Calculated properties

At the DFT-PBEsol level, a phosphorus atom occupying a boron lattice site (P_{B}) in cubic BAs [F-43m] (substitution level 1/27) shows a theoretical maximum gap around the Fermi energy of 0.536 eV and a theoretical gap between the highest occupied and lowest unoccupied levels of 0.000 eV. In experiments on undoped BAs (zincblende, F-43m), the band gap is 1.83 eV (single crystal, UV-Vis transmission).
At the DFT-HSE06 level, neutral hydrogen at an interstitial site (H_{i}) in Cu3P2O8 [R3] (26-atom supercell) (remark: not the ground state; doubtful) shows a theoretical maximum gap around the Fermi energy of 2.756 eV.
At the DFT-HSE06 level, Rb2SeCl6 [Fm-3m] shows a theoretical maximum gap around the Fermi energy of 3.290 eV and a theoretical gap between the highest occupied and lowest unoccupied levels of 3.290 eV.
At the DFT-HSE06 level, a neutral gallium vacancy (V_{Ga}) (site 4 of 4) in AlGa2P3 [Pm] (24-atom supercell) (remark: doubtful: the moment doesn't fit the electron count, so bands are partly filled on this k-mesh) shows a theoretical maximum gap around the Fermi energy of 1.157 eV, a theoretical gap between the highest occupied and lowest unoccupied levels of 0.000 eV, a total magnetization of the cell of 1.25 μ_B and a max. atomic spin moment ms of 0.233 μ_B.
At the DFT-HSE06 level, a gallium atom occupying a cadmium lattice site (Ga_{Cd}) (site 1 of 2) in ZnCd2Mg2S5 [Cm] (x_Ga = 25%) shows a theoretical maximum gap around the Fermi energy of 2.620 eV and a theoretical gap between the highest occupied and lowest unoccupied levels of 0.000 eV.
According to DFT-PBEsol, Ba substituting for Cs in CsGdS2 [R-3m] (1 in 7) has a theoretical maximum gap around the Fermi energy of 1.606 eV and a theoretical gap between the highest occupied and lowest unoccupied levels of 0.000 eV.
At the B3LYP level, a neutral S vacancy (site 1 of 4) in Hf3PtS4Se4 [Cm] (24-atom cell) shows a theoretical maximum gap around the Fermi energy of 1.628 eV and a theoretical gap between the highest occupied and lowest unoccupied levels of 1.628 eV.
At the DFT-HSE06 level, a sulfur atom occupying a selenium lattice site (S_{Se}) (site 2 of 2) in Ge3Se2Te [P3m1] (substitution level 1/8) shows a theoretical maximum gap around the Fermi energy of 0.693 eV and a theoretical gap between the highest occupied and lowest unoccupied levels of 0.693 eV.
At the DD-RSH-CAM level, a molybdenum atom occupying a silicon lattice site (Mo_{Si}) in CdI2-type SiS2 (substitution level 1/9) (remark: doubtful) shows a theoretical maximum gap around the Fermi energy of 1.464 eV.
According to DD-RSH-CAM, a neutral gadolinium vacancy (V_{Gd}) in BiGdO3 [Cm] (30-atom supercell) (remark: doubtful) has a theoretical maximum gap around the Fermi energy of 2.115 eV. Experiment gives undoped BiGdO3 (fluorite-type cubic, Fm-3m) a band gap of 2.25 eV (powder, UV-Vis diffuse reflectance).
At the DFT-HSE06 level, a bismuth atom occupying a tellurium lattice site (Bi_{Te}) (site 5 of 5) in Hg4MgTe5 [Cm] (substitution level 1/15) shows a theoretical maximum gap around the Fermi energy of 0.314 eV and a theoretical gap between the highest occupied and lowest unoccupied levels of 0.000 eV.
At the GW (G₀W₀@r2SCAN) level, alpha-SnS [Pnma] shows a theoretical maximum gap around the Fermi energy of 1.326 eV and a theoretical gap between the highest occupied and lowest unoccupied levels of 1.326 eV. Experimentally, SnS (Pnma) has a band gap of 1.06 eV (single crystal, XPS and inverse photoemission).
At the DFT-HSE06 level, a chlorine atom occupying a sulfur lattice site (Cl_{S}) (site 1 of 5) in ZnPb5S5Te [Cm] (substitution level 1/10) shows a theoretical maximum gap around the Fermi energy of 1.155 eV and a theoretical gap between the highest occupied and lowest unoccupied levels of 0.000 eV.
According to mBJ, GaInP2 [Cm] has a theoretical maximum gap around the Fermi energy of 2.017 eV and a theoretical gap between the highest occupied and lowest unoccupied levels of 2.017 eV. In experiments on GaInP2 (phase not stated), the band gap is 1.86 eV (lattice-matched to GaAs; varies with ordering).
At the DFT-HSE06 level, an aluminum atom occupying a mercury lattice site (Al_{Hg}) (site 3 of 3) in Hg3Cd5Te8 [Cm] (substitution level 1/9) (remark: doubtful) shows a theoretical maximum gap around the Fermi energy of 0.482 eV.
According to HISS, a calcium atom occupying a tellurium lattice site (Ca_{Te}) (6-fold site) in rhombohedral As2Te3 (substitution level 1/21) has a theoretical maximum gap around the Fermi energy of 0.918 eV and a theoretical gap between the highest occupied and lowest unoccupied levels of 0.918 eV. Experimentally, undoped As2Te3 (monoclinic, C2/m) has a band gap of 1.0 eV (0 K).
According to LC-ωPBE, a scandium atom occupying a cadmium lattice site (Sc_{Cd}) in stannite CdCu2GeSe4 (substitution level 1/5) has a theoretical maximum gap around the Fermi energy of 4.465 eV, a theoretical gap between the highest occupied and lowest unoccupied levels of 4.465 eV, a total magnetization of the cell of 1 μ_B and a max. atomic spin moment ms of 0.643 μ_B. As measured, undoped CdCu2GeSe4 (stannite, I-42m) has a band gap of 1.29 eV (300 K, indirect).
At the TPSSh level, an arsenic atom occupying a phosphorus lattice site (As_{P}) (site 2 of 2) in Mg2NaKP2 [P4mm] (substitution level 1/8) shows a theoretical maximum gap around the Fermi energy of 2.097 eV and a theoretical gap between the highest occupied and lowest unoccupied levels of 2.097 eV.
According to DD-r2SCANH, MgAgCl3 [P-31m] has a theoretical maximum gap around the Fermi energy of 6.037 eV and a theoretical gap between the highest occupied and lowest unoccupied levels of 6.037 eV.
At the ωB97X level, a boron atom occupying a carbon lattice site (B_{C}) (site 1 of 4) in AgC6F5 [Cmcm] (x_B = 4.17%) (remark: doubtful) shows a theoretical maximum gap around the Fermi energy of 6.027 eV.
At the DFT-HSE06 level, Mg2SiTe4 [I-42m] shows a theoretical maximum gap around the Fermi energy of 2.367 eV and a theoretical gap between the highest occupied and lowest unoccupied levels of 2.367 eV.
According to r2SCAN0, a neutral native strontium interstitial (Sr_{i}) in Au2SrBa4O8 [I4/mmm] (30-atom supercell) (remark: doubtful) has a theoretical maximum gap around the Fermi energy of 1.925 eV.
According to DFT-HSE06, S substituting for Sb in Rb2SnSb2 [C2/c] (1 in 12) has a theoretical maximum gap around the Fermi energy of 0.643 eV, a theoretical gap between the highest occupied and lowest unoccupied levels of 0.643 eV, a total magnetization of the cell of 1 μ_B and a max. atomic spin moment ms of 0.163 μ_B.
According to mTASK, 1T-HfSe2 [P-3m1] has a theoretical maximum gap around the Fermi energy of 1.444 eV and a theoretical gap between the highest occupied and lowest unoccupied levels of 1.444 eV. When it is measured, the band gap is 1.13 eV (CdI2 type, indirect, optical absorption).
At the TPSSh level, N substituting for O in LaZrSbO6 [P312] (16.7% N) shows a theoretical maximum gap around the Fermi energy of 2.139 eV, a theoretical gap between the highest occupied and lowest unoccupied levels of 2.139 eV, a total magnetization of the cell of 1 μ_B and a max. atomic spin moment ms of 0.575 μ_B.
At the r2SCAN+rVV10 level, an arsenic atom occupying a selenium lattice site (As_{Se}) in RuBa2O2Se2 [C2/m] (x_As = 25%) (remark: doubtful: the cells may differ in a second way, such as a distortion that only some of them made, so their differences needn't come from the stated change) shows a theoretical maximum gap around the Fermi energy of 0.369 eV and a theoretical gap between the highest occupied and lowest unoccupied levels of 0.369 eV.
According to B3LYP, Ga substituting for Bi in Ba2BiTaO6 [C2/m] (1 in 4) has a theoretical maximum gap around the Fermi energy of 4.697 eV and a theoretical gap between the highest occupied and lowest unoccupied levels of 4.697 eV. In experiments on Ba2BiTaO6 (R-3), the band gap is 3.2 eV (film, 40 nm, optical absorption).
At the GW (G₀W₀@r2SCAN) level, a neutral aluminum vacancy (V_{Al}) in AlIn2N3 [P63mc] (48-atom supercell) shows a theoretical maximum gap around the Fermi energy of 0.787 eV and a theoretical gap between the highest occupied and lowest unoccupied levels of 0.787 eV.
At the DFT-HSE06 level, US2O9 [P-1] shows a theoretical maximum gap around the Fermi energy of 4.727 eV and a theoretical gap between the highest occupied and lowest unoccupied levels of 4.727 eV.
At the GW (G₀W₀@PBE) level, Sc3In3Ga2N8 [Cm] shows a theoretical maximum gap around the Fermi energy of 1.768 eV and a theoretical gap between the highest occupied and lowest unoccupied levels of 1.768 eV.
According to M05, a sulfur atom occupying an oxygen lattice site (S_{O}) in MgGeO3 ilmenite (substitution level 1/24) has a theoretical maximum gap around the Fermi energy of 5.886 eV and a theoretical gap between the highest occupied and lowest unoccupied levels of 5.886 eV. Experiment gives undoped MgGeO3 (Pbca) an optical gap of 5.68 eV (polycrystal, 295 K, diffuse reflectance).
At the r2SCAN+rVV10 level, a phosphorus atom occupying an oxygen lattice site (P_{O}) in CoB2SnO6 [R-3] (substitution level 1/18) shows a theoretical maximum gap around the Fermi energy of 0.520 eV and a theoretical gap between the highest occupied and lowest unoccupied levels of 0.520 eV.